Crystal & Space group & System & Method & Remark & Magnetization M [Bohr magnetons per atom] & observed \\
\hline
rhombohedral Sc2Os3Co & R-3m, no. 166 & - & r²SCAN & - & 0.19 & - \\
tetragonal DyCuOSe & P4/nmm, no. 129 & - & r²SCAN & - & 1.25 & - \\
trigonal Ir3PtNi2 & P3m1, no. 156 & - & TASK & - & 0.38 & - \\
cubic MoNi3 & Pm-3m, no. 221 & - & SCAN+rVV10 & - & 0.51 & - \\
tetragonal Mn2FeGa & P4/mmm, no. 123 & - & vdW-DF & - & 1.43 & Mn2FeGa (tetragonal Heusler (D0_22-type), I4/mmm): saturation moment per atom = 0.1775 μB (5 K, magnetometry) \\
L21 MnCo2Ge & - & - & LDA & - & 1.25 & saturation moment per atom = 1.27 μB (low temperature compared to Tc, SQUID magnetometry) \\
B2 CoFe & Pm-3m, no. 221 & - & PBEsol+SOC & - & 2.24 & saturation moment per atom = 2.35 μB (CuZn type, 0 K, ordered state) \\
MnSeS & P3m1 & 1 + 1 superlattice & rev-vdW-DF2 & - & 0.90 & - \\
monoclinic Eu2Li2Te2HF & P2_1/m, no. 11 & superlattice, 2/2 stacking & GGA-PBEsol & - & 1.75 & - \\
M'-GdTaO4 & - & - & mBEEF & - & 1.17 & GdTaO4 (C2/c): saturation moment per atom = 1.147 μB (powder, saturating magnetisation at 2 K and 9 T) \\
tetragonal Ti4CrWAl4 & P4/m, no. 83 & - & OFR2 & - & 0.28 & - \\
tetragonal CoNiGa2 & P4/mmm, no. 123 & superlattice, 3/3 stacking & LDA & - & 0.04 & - \\
tetragonal MnB & I4_1/amd, no. 141 & - & r²SCAN & - & 1.05 & MnB (Pnma): saturation moment per atom = 0.96 μB \\
orthorhombic CoCuF4 & Cmmm, no. 65 & superlattice, 1/1 stacking & TPSS & - & 0.67 & - \\
hexagonal Fe4PtNi & P6/mmm, no. 191 & - & GGA-PBEsol & - & 1.38 & - \\
cubic MoPt3 & Pm-3m, no. 221 & - & PBEsol+SOC & - & 0.38 & - \\
TiCoNiAl2 & Pc & 2 + 2 superlattice & optPBE-vdW & - & 0.08 & - \\
orthorhombic Eu2Zn4Si3Ge & Amm2, no. 38 & - & HSE06 & - & 1.40 & - \\
orthorhombic TiNbCo4 & Pmma, no. 51 & superlattice, 2/2 stacking & GGA-PBEsol & - & 0.23 & - \\
monoclinic Sr2FeCuO4 & C2/m, no. 12 & superlattice, 2/2 stacking & r²SCAN & not the ground state & 0.38 & - \\
Mg2Cd2CoCu3 & P4mm & 1 + 1 superlattice & GGA-PBEsol & - & 0.12 & - \\
CrSCl & - & 2D form, bilayer, 180° twist, Cl on top of Cr & TM & - & 1.00 & - \\
orthorhombic BaSrCuO3 & Pmmm, no. 47 & superlattice, 1/1 stacking & OFR2 & doubtful & 0.04 & - \\
tetragonal GdYIn2Al4 & P4/mmm, no. 123 & superlattice, 2/2 stacking & r²SCAN & - & 0.88 & - \\